DFT results

CaZnAsI [R3m] was studied in PET-MAD-S 1.6+D3(BJ) (machine-learned potential) (remark: doubtful: it relaxed to a cell whose proportions differ from the given one's by over 8%), where its volume per atom equals 27.4 Å³/atom.

Within SevenNet-l3i5 (machine-learned potential), cubic copper peroxide [Fd-3m, no. 227] ((001)-plane biaxial strain: -2%) is found to have a volume per atom of 11.5 Å³/atom. In the lab, unstrained CuO2 (Fmmm) shows a volume of 18.93 Å³/atom (diffraction).

Within WC, rocksalt scandium nitride (+0.5% uniaxial deformation along [001]) is found to have a volume per atom of 11.2 Å³/atom. Experimentally, unstrained ScN (Fm-3m) has a volume of 10.94 Å³/atom (diffraction).

β-Si3N4 [P63/m] (started as P63) was studied in non-SCC DFTB (tight binding), where its volume per atom equals 10.5 Å³/atom. When it is measured, the volume is 10.40 Å³/atom (295 K, diffraction).

Within WC, CsCl-type LiAg is found to have a volume per atom of 15.1 Å³/atom. As measured, it has a volume of 15.90 Å³/atom (diffraction).

Within PET-OMat-S (machine-learned potential), SnGeO4 [Pmn21] (+2% biaxial strain in the (010) plane) is found to have a volume per atom of 11.4 Å³/atom.

tetragonal calcium chloride [P4_2/mnm, no. 136] (at 3 GPa) was studied in SCAN, where its volume per atom equals 26.3 Å³/atom. When CaCl2 (Pnnm) at ambient pressure is measured, the volume is 28.09 Å³/atom (diffraction).

Within PBE+U, Dy6Gd4Si17 [Imm2] is found to have a volume per atom of 20.0 Å³/atom.

tetragonal Zn3Mg2O5 [I-4m2, no. 119] (at 12 GPa) was studied in DFT (PBE), where its volume per atom equals 11.3 Å³/atom.

wurtzite AlN [P63mc] was studied in DFT-LDA, where its volume per atom equals 10.1 Å³/atom. Measurements on AlN (P63mc) find a volume of 10.43 Å³/atom (diffraction).

Within PBE+U, K2InMnF6 [Fm-3m] is found to have a volume per atom of 17.2 Å³/atom.

tetragonal Zn5MgO6 [P-4m2, no. 115] (+1.5% uniaxial deformation along [100]) was studied in rigid-ion Morse (force field), where its volume per atom equals 11.8 Å³/atom.